Calculated properties

Crystal; Symmetry; System; observed; Theory; Remark; Result
AlGaIn2P4 (010) surface; Cm, monoclinic; 8.0 Å film; -; PET-MAD-S 1.6 (machine-learned potential); -; surface energy 0.79 J/m2
Ge5Si; Imm2; (010) surface, 18.2 Å film, hydrogen-capped; -; DFT (PBE); -; calculated band gap 0.48 eV
polar orthorhombic ZrO2 (100) surface; -; 5.3 Å film; ZrO2 (phase not stated): electron affinity 2.4 eV; DFT (PBE); -; electron affinity 3.68 eV
Ta2O5 (010) surface; Cmmm, orthorhombic; 19.7 Å film; -; HSE06@PBE; -; ionization energy 6.85 eV
NbBiNaKO6; F-43m, cubic; -; -; MACE-MPA-0+D3(BJ) (machine-learned potential); -; elastic Debye temperature 514.6 K
rock-salt NaBr; Fm-3m; (001) surface, 11.8 Å film; bulk NaBr (Fm-3m): optical gap 6.7 eV (lowest absorption peak); DFT (PBE); -; calculated band gap 4.30 eV
Hf2ZrSnO8; I-42m; -; -; MACE-MPA-0 (machine-learned potential); -; highest zone-centre vibration of the computed cell 695.5 cm⁻¹
ordered Sc0.75Al0.25N; C2/m, monoclinic; neutral Al vacancy, 32-atom cell, from the pure elements; -; WC; doubtful: it includes the strain energy of another functional's geometry; formation energy 7.81 eV
Al2Ga3As4Sb (010) surface; Imm2, orthorhombic; 8.3 Å film; -; DFT (r2SCAN); -; electron affinity 3.97 eV
ordered AlP0.75As0.25; Amm2, orthorhombic; Hg substitutional on Al (next to 1 As and 3 P), 1 in 16; -; MACE-MPA-0+D3(BJ) (machine-learned potential); -; substitution energy 1.89 eV
ordered In0.5Ga0.5S; P-3m1, trigonal; isolated sheet, 3 layers; -; PBE+D3(BJ); -; cleavage energy 0.28 J/m2
WSeS; -; isolated sheet; -; PBE+rVV10L; doubtful; electron affinity 3.33 eV